scheelite-type ScVO4 (I41/a): calculated and measured properties

Highest zone-center phonon (calculated without LO-TO splitting). Calculations give 810.8 cm⁻¹ with PET-OMAD-S (machine-learned potential), 844.2 cm⁻¹ with r2SCAN+D3(BJ), 868.3 cm⁻¹ with HSE06, 880.6 cm⁻¹ with HSEsol, 838.9 cm⁻¹ with r2SCAN, 781 cm⁻¹ with SevenNet-0 (machine-learned potential), 813.5 cm⁻¹ with PET-MAD-S 1.6 (machine-learned potential), 822.3 cm⁻¹ with vdW-DF3-opt1, 900.3 cm⁻¹ with HISS and 822.1 cm⁻¹ with PBEsol. In the lab it is 826.1 cm⁻¹ (powder, Raman).